Y2W2Se9 (P-1, triclinic)
functional: PBEsol
heat of formation: -0.7 eV per atom

InGa2AsP2 (I-4m2, tetragonal)
functional: HSE06
remark: doubtful: it includes the strain energy of another functional's geometry
heat of formation: -0.4 eV per atom

Ba2RuZnN (P4/mmm, tetragonal)
functional: MS0
heat of formation: -0.2 eV per atom

IrRu3 (Pmmm, orthorhombic)
functional: PET-OMAD-S (machine-learned potential)
heat of formation: 0.0 eV per atom

Sr2AuZn (R3m)
functional: r2SCAN
heat of formation: -0.5 eV per atom

Na3AsS4 (Pmn21, orthorhombic)
functional: AM05
heat of formation: -0.7 eV per atom

Sr2RuAgSi2 (P-4m2)
functional: PBEsol
heat of formation: -0.3 eV per atom

Ti3Co4Zn (R-3m, rhombohedral)
functional: r2SCAN
heat of formation: -0.4 eV per atom

NiAs-type PtSn (P63/mmc)
functional: PET-OMat-S (machine-learned potential)
heat of formation: -0.6 eV per atom
lab value: formation enthalpy -117.2 kJ/mol (298 K, direct calorimetry)

Hf6NiSb2 (P-62m)
functional: HSE06
heat of formation: -0.6 eV per atom

ScYIr4 (F-43m, cubic)
functional: mBEEF
heat of formation: -0.9 eV per atom

TiMo5Al2C4 (P3m1, trigonal)
functional: HSE06
remark: doubtful: it includes the strain energy of another functional's geometry
heat of formation: -0.2 eV per atom